DFT results

tetragonal NiHfLa (P4/nmm) by r2SCAN-L -> average volume per atom 23 Å³ per atom
tetragonal zirconium monosulfide (I4₁md) by GFN1-xTB (tight binding) -> average volume per atom 20 Å³ per atom; vs measured: ZrS (P4/nmm): volume = 19.88 Å³/atom (diffraction)
monoclinic NiHfSi₄ (C2/m) by AM05 -> average volume per atom 15 Å³ per atom
tetragonal Ir₂TaMg (P4/mmm) by DFT (PBEsol) -> average volume per atom 15 Å³ per atom
TiOsIrAl (F-43m) by rSCAN -> average volume per atom 14 Å³ per atom
KRhF6 (R-3) by DFT (PBEsol) -> average volume per atom 15 Å³ per atom
SrZnO2 (Pnma), at 8 GPa by DFT (PBEsol) -> average volume per atom 12 Å³ per atom; vs measured: SrZnO2 (Pnma) at ambient pressure: volume = 13.90 Å³/atom (diffraction)
HfZrSe3Te (P3m1), +2% biaxial strain in the (0001) plane by rVV10 -> average volume per atom 28 Å³ per atom
Ir3Ga (Cmmm) by vdW-DF-cx -> average volume per atom 14 Å³ per atom
tetragonal HgZn₂YMg (I4̄m2) by HSEsol -> average volume per atom 20 Å³ per atom
FePtNi (I4mm), +0.8% biaxial strain in the (110) plane by DFT-LDA -> average volume per atom 12 Å³ per atom
monoclinic Ag₂CuC₃N₃Se₃ (Cm) by DFT (PBEsol) -> average volume per atom 23 Å³ per atom
tetragonal RuW₂Ta₃ (P4/mmm) by SOGGA11 -> average volume per atom 17 Å³ per atom
monoclinic MnBa₂H₇ (Cm) by WC -> average volume per atom 13 Å³ per atom
orthorhombic Cu₄TiAgPt₄ (Pmmm), under 20 GPa by PET-OMat-S (machine-learned potential) -> average volume per atom 13 Å³ per atom
In2Ga2Te5Se (Cm) by PET-OMat-S+D3(BJ) (machine-learned potential) -> average volume per atom 31 Å³ per atom